Calculated properties

Q: What does PBEsol give for magnesium germanium nitride in #160?
A: The elastic modulus C$_{33}$ is 304.7 GPa, the elastic modulus C$_{44}$ is 52.26 GPa, the Poisson's ratio (Voigt–Reuss–Hill average) is 0.285, the longitudinal sound velocity v$_l$ (polycrystalline) is 7.330 km/s, the isotropic aggregate V$_S$ is 4.021 km/s and the Debye temperature from elastic wave velocities is 583.5 K.

Task: estimate the r2SCAN result for HgMg$_3$S$_2$Se$_2$ in #156.
Answer: elastic modulus C$_{33}$ 89.74 GPa, elastic modulus C$_{44}$ 14.47 GPa, Poisson's ratio (Voigt–Reuss–Hill average) 0.356, longitudinal sound velocity v$_l$ (polycrystalline) 4.354 km/s, isotropic aggregate V$_S$ 2.061 km/s and Debye temperature from elastic wave velocities 234.9 K

Q: What does rev-vdW-DF2 give for indium monotelluride in #194?
A: The elastic modulus C$_{33}$ is 30.20 GPa, the elastic modulus C$_{44}$ is 7.38 GPa and the Poisson's ratio (Voigt–Reuss–Hill average) is 0.267.

Task: estimate the GFN1-xTB (tight binding) result for W$_3$HfS$_4$Se$_4$ in #187.
Answer: elastic modulus C$_{33}$ 79.44 GPa and elastic modulus C$_{44}$ 10.94 GPa

Q: What does PBE give for Mg$_2$SSe in #156?
A: The elastic modulus C$_{33}$ is 75.05 GPa, the elastic modulus C$_{44}$ is 16.42 GPa, the Poisson's ratio (Voigt–Reuss–Hill average) is 0.342, the longitudinal sound velocity v$_l$ (polycrystalline) is 5.254 km/s, the isotropic aggregate V$_S$ is 2.573 km/s and the Debye temperature from elastic wave velocities is 294.6 K.

Task: estimate the PBE+D3(BJ) result for wurtzite copper(I) iodide.
Answer: elastic modulus C$_{33}$ 81.22 GPa, elastic modulus C$_{44}$ 11.26 GPa, Poisson's ratio (Voigt–Reuss–Hill average) 0.365, longitudinal sound velocity v$_l$ (polycrystalline) 3.323 km/s, isotropic aggregate V$_S$ 1.531 km/s and Debye temperature from elastic wave velocities 171.3 K
Measurements on CuI (zincblende, F-43m) find a longitudinal speed of sound of 2.797 km/s (single crystal, 300 K, Hill average of single-crystal constants, ultrasonic pulse) and a Debye temperature of 181 K.

Q: What does PBE+D3(BJ) give for GaAl$_2$Sb$_3$ in #156?
A: The elastic modulus C$_{33}$ is 105.6 GPa and the elastic modulus C$_{44}$ is 27.34 GPa.

Q: What does LDA give for wurtzite ZnTe in P63mc?
A: The elastic modulus C$_{33}$ is 108.4 GPa, the elastic modulus C$_{44}$ is 20.68 GPa, the Poisson's ratio (Voigt–Reuss–Hill average) is 0.299, the longitudinal sound velocity v$_l$ (polycrystalline) is 3.877 km/s, the isotropic aggregate V$_S$ is 2.076 km/s and the Debye temperature from elastic wave velocities is 229.8 K.
When ZnTe (F-43m) is measured, the Poisson's ratio is 0.3, the longitudinal speed of sound is 3.8 km/s (298 K) and the Debye temperature is 225 K (from low-temperature elastic constants, on a single crystal).

Q: What does PBE+D3(BJ) give for BaHgO2 in R-3m?
A: The elastic modulus C$_{33}$ is 134.7 GPa, the elastic modulus C$_{44}$ is 4.31 GPa, the Poisson's ratio (Voigt–Reuss–Hill average) is 0.390, the longitudinal sound velocity v$_l$ (polycrystalline) is 3.183 km/s, the isotropic aggregate V$_S$ is 1.350 km/s and the Debye temperature from elastic wave velocities is 155.9 K.

Q: What does PBEsol give for wurtzite CuCl in P63mc (remark: doubtful)?
A: The elastic modulus C$_{33}$ is 94.34 GPa.

Task: estimate the PBEsol result for h-barium titanate.
Answer: elastic modulus C$_{33}$ 312.6 GPa, elastic modulus C$_{44}$ 65.29 GPa, Poisson's ratio (Voigt–Reuss–Hill average) 0.275, longitudinal sound velocity v$_l$ (polycrystalline) 6.650 km/s, isotropic aggregate V$_S$ 3.703 km/s and Debye temperature from elastic wave velocities 522.7 K
In the lab, BaTiO3 (P4mm) shows a Poisson's ratio of 0.31 (polycrystal), a longitudinal speed of sound of 5.3 km/s (piezoelectric transducer material) and a transverse speed of sound of 3.03 km/s (density 5.5 g/cm3).

Task: estimate the r2SCAN result for GeSi$_2$C$_3$ in #186.
Answer: elastic modulus C$_{33}$ 548.3 GPa, elastic modulus C$_{44}$ 160.8 GPa, Poisson's ratio (Voigt–Reuss–Hill average) 0.162, empirically predicted hardness H$_V$ 28.37 GPa, longitudinal sound velocity v$_l$ (polycrystalline) 10.52 km/s and isotropic aggregate V$_S$ 6.684 km/s

Task: estimate the PBEsol+D3 result for MgCdS$_2$ in #160.
Answer: elastic modulus C$_{33}$ 91.73 GPa, elastic modulus C$_{44}$ 13.89 GPa, Poisson's ratio (Voigt–Reuss–Hill average) 0.379, longitudinal sound velocity v$_l$ (polycrystalline) 4.871 km/s, isotropic aggregate V$_S$ 2.150 km/s and Debye temperature from elastic wave velocities 252.3 K

Q: What does PBEsol give for InGaPSb in #160 (at 3 GPa)?
A: The elastic modulus C$_{33}$ is 132.6 GPa, the elastic modulus C$_{44}$ is 26.21 GPa, the Poisson's ratio (Voigt–Reuss–Hill average) is 0.307, the longitudinal sound velocity v$_l$ (polycrystalline) is 4.589 km/s, the isotropic aggregate V$_S$ is 2.419 km/s and the Debye temperature from elastic wave velocities is 272.9 K.

Task: estimate the PBEsol result for ThSbSe in #129.
Answer: elastic modulus C$_{33}$ 155.1 GPa, elastic modulus C$_{44}$ 38.25 GPa, Poisson's ratio (Voigt–Reuss–Hill average) 0.301, longitudinal sound velocity v$_l$ (polycrystalline) 3.902 km/s, isotropic aggregate V$_S$ 2.082 km/s and Debye temperature from elastic wave velocities 234.4 K

Task: estimate the GFN1-xTB (tight binding) result for LiZnC12 in P6/mmm.
Answer: elastic modulus C$_{33}$ 31.64 GPa, elastic modulus C$_{44}$ 2.55 GPa and Poisson's ratio (Voigt–Reuss–Hill average) 0.250

Q: What does PBE+D3(BJ) give for wurtzite ZnSe in P63mc?
A: The elastic modulus C$_{33}$ is 116.2 GPa, the elastic modulus C$_{44}$ is 23.09 GPa, the Poisson's ratio (Voigt–Reuss–Hill average) is 0.324, the longitudinal sound velocity v$_l$ (polycrystalline) is 4.334 km/s, the isotropic aggregate V$_S$ is 2.211 km/s and the Debye temperature from elastic wave velocities is 258.2 K.
Measurements on ZnSe (F-43m) find a longitudinal speed of sound of 4.27 km/s (298 K) and a transverse speed of sound of 2.46 km/s. Measurements on ZnSe (cubic, F-43m) find a Debye temperature of 273 K (300 K). Measurements on ZnSe (zinc blende, F-43m) find a Poisson's ratio of 0.28.

Q: What does PBE give for InAl$_2$As$_3$ in #156?
A: The elastic modulus C$_{33}$ is 121.3 GPa, the elastic modulus C$_{44}$ is 29.97 GPa, the Poisson's ratio (Voigt–Reuss–Hill average) is 0.262, the empirically predicted hardness H$_V$ is 5.150 GPa, the longitudinal sound velocity v$_l$ (polycrystalline) is 4.971 km/s and the isotropic aggregate V$_S$ is 2.822 km/s.

Q: What does LDA give for wurtzite gallium nitride in #186?
A: The elastic modulus C$_{33}$ is 411.3 GPa, the elastic modulus C$_{44}$ is 96.32 GPa, the Poisson's ratio (Voigt–Reuss–Hill average) is 0.265, the empirically predicted hardness H$_V$ is 17.10 GPa, the longitudinal sound velocity v$_l$ (polycrystalline) is 7.520 km/s and the isotropic aggregate V$_S$ is 4.251 km/s.
Experimentally, it has a C33 of 398 GPa (wurtzite), a C44 of 101 GPa (wurtzite), a Poisson's ratio of 0.23 (biaxial strain, survey of literature data, x-ray lattice strain), a microindentation hardness of 10.2 GPa (wurtzite), a longitudinal speed of sound of 8 km/s (wurtzite) and a transverse speed of sound of 4.44 km/s (from the single-crystal elastic constants).

Q: What does PBEsol give for In$_2$CO in #187?
A: The elastic modulus C$_{33}$ is 212.4 GPa, the elastic modulus C$_{44}$ is 65.84 GPa, the Poisson's ratio (Voigt–Reuss–Hill average) is 0.343, the longitudinal sound velocity v$_l$ (polycrystalline) is 5.092 km/s, the isotropic aggregate V$_S$ is 2.489 km/s and the Debye temperature from elastic wave velocities is 332.6 K.

Q: What does PBE give for NaCu$_3$OS in #160?
A: The elastic modulus C$_{33}$ is 45.29 GPa, the elastic modulus C$_{44}$ is 5.13 GPa, the Poisson's ratio (Voigt–Reuss–Hill average) is 0.438, the longitudinal sound velocity v$_l$ (polycrystalline) is 3.317 km/s, the isotropic aggregate V$_S$ is 1.102 km/s and the Debye temperature from elastic wave velocities is 140.0 K.

Q: What does rev-vdW-DF2 give for SiC$_3$ in #115?
A: The elastic modulus C$_{33}$ is 663.2 GPa, the elastic modulus C$_{44}$ is 307.3 GPa, the Poisson's ratio (Voigt–Reuss–Hill average) is 0.136, the empirically predicted hardness H$_V$ is 40.15 GPa, the longitudinal sound velocity v$_l$ (polycrystalline) is 13.82 km/s and the isotropic aggregate V$_S$ is 8.972 km/s.

Task: estimate the PBEsol result for SrCd$_2$Ag in #123.
Answer: elastic modulus C$_{33}$ 72.34 GPa, elastic modulus C$_{44}$ 29.71 GPa and Poisson's ratio (Voigt–Reuss–Hill average) 0.314

Task: estimate the PBEsol result for GeSi$_2$ in #156.
Answer: elastic modulus C$_{33}$ 180.8 GPa, elastic modulus C$_{44}$ 53.13 GPa, Poisson's ratio (Voigt–Reuss–Hill average) 0.219, empirically predicted hardness H$_V$ 8.909 GPa, longitudinal sound velocity v$_l$ (polycrystalline) 6.927 km/s and isotropic aggregate V$_S$ 4.153 km/s

Task: estimate the LDA result for SnSi2 in P3m1.
Answer: elastic modulus C$_{33}$ 156.3 GPa and elastic modulus C$_{44}$ 43.29 GPa

Task: estimate the PBE result for SrCaSn$_2$O$_6$ in #123.
Answer: elastic modulus C$_{33}$ 285.3 GPa, elastic modulus C$_{44}$ 70.75 GPa, Poisson's ratio (Voigt–Reuss–Hill average) 0.260, longitudinal sound velocity v$_l$ (polycrystalline) 6.770 km/s, isotropic aggregate V$_S$ 3.858 km/s and Debye temperature from elastic wave velocities 534.5 K

Q: What does PBE+D3(BJ) give for MoSeTe in #160?
A: The elastic modulus C$_{33}$ is 62.24 GPa, the elastic modulus C$_{44}$ is 28.08 GPa and the hole eff. mass (directional harmonic avg.) is 1.054 m₀.

Q: What does r2SCAN give for Ir$_3$Pb$_2$Se$_2$ in #166?
A: The elastic modulus C$_{33}$ is 106.5 GPa, the elastic modulus C$_{44}$ is 43.23 GPa, the Poisson's ratio (Voigt–Reuss–Hill average) is 0.294, the longitudinal sound velocity v$_l$ (polycrystalline) is 3.408 km/s, the isotropic aggregate V$_S$ is 1.842 km/s and the Debye temperature from elastic wave velocities is 223.1 K.

Task: estimate the PBE result for CuPt-ordered Ga2PAs in R3m.
Answer: elastic modulus C$_{33}$ 145.7 GPa, elastic modulus C$_{44}$ 40.63 GPa, Poisson's ratio (Voigt–Reuss–Hill average) 0.226, empirically predicted hardness H$_V$ 6.898 GPa, longitudinal sound velocity v$_l$ (polycrystalline) 5.311 km/s and isotropic aggregate V$_S$ 3.158 km/s

Q: What does PBE give for Al3P2As in P3m1?
A: The elastic modulus C$_{33}$ is 154.3 GPa, the elastic modulus C$_{44}$ is 39.33 GPa, the Poisson's ratio (Voigt–Reuss–Hill average) is 0.258, the empirically predicted hardness H$_V$ is 6.730 GPa, the longitudinal sound velocity v$_l$ (polycrystalline) is 7.018 km/s and the isotropic aggregate V$_S$ is 4.007 km/s.

Q: What does PBE+D3(BJ) give for HfSnTe4 in P-3m1?
A: The elastic modulus C$_{33}$ is 38.61 GPa, the elastic modulus C$_{44}$ is 8.53 GPa and the Poisson's ratio (Voigt–Reuss–Hill average) is 0.300.

Task: estimate the r2SCAN result for Rh$_3$Si$_2$Se$_2$ in #166.
Answer: elastic modulus C$_{33}$ 263.4 GPa, elastic modulus C$_{44}$ 62.42 GPa, Poisson's ratio (Voigt–Reuss–Hill average) 0.289, longitudinal sound velocity v$_l$ (polycrystalline) 5.360 km/s, isotropic aggregate V$_S$ 2.918 km/s and Debye temperature from elastic wave velocities 383.4 K